FeMnGe [Pmmn], at 8 gigapascals by HSE → V/N 13.8 Å³ per atom
MnAg2BaS4 [I222], shear strain of +1.5% between the [001] and [100] directions by optB88-vdW → magnetic moment 0.39 μ_B/atom
In3Sc4N7 [I4/mmm], -0.5% biaxial strain parallel to (001) by PET-MAD-S 1.6 (machine-learned potential) → E_strained − E_unstrained 0.658 meV/atom, half-trace of the in-plane stress tensor (compression negative) -1.800 GPa
PdS2Br6 [P-1] by HSE06+D3 (remark: doubtful: it relaxed to a cell whose proportions differ from the given one's by over 8%) → bulk modulus 9 GPa
CdAg2SiSe2Te2 [Cm] by HSE → calculated density 5.572 g cm⁻³, mean nearest-neighbor separation 2.497 angstrom, a-axis lattice constant 12.45 angstrom, cell parameter along the b axis 8.581 angstrom, cell parameter along the c axis 8.584 angstrom, β (conventional cell) 90.83 °
NiSi2P3 [Imm2], -3% uniaxial strain along [001] by PBEsol+DMFT → largest paramagnetic-state d-shell local moment at long times 0.106 μ_B, largest instantaneous d-electron local moment 0.984 μ_B, effective mass enhancement 1.246
rock-salt HgSe [Fm-3m], at 3 gigapascals by GGA-PBEsol → V/N 22.1 Å³ per atom; vs measured: HgSe (F-43m) at ambient pressure: volume 27.98 Å³/atom (diffraction)
BaSnHf2O6 [Pmm2] by SevenNet-l3i5 (machine-learned potential) → VRH shear modulus G 43.55 GPa, Hill Young's modulus EH 118.1 GPa, νH 0.356, vL (polycrystal) 4.937 km s⁻¹, shear sound speed (polycrystalline) 2.334 km s⁻¹, Debye temperature (elastic) 319.0 K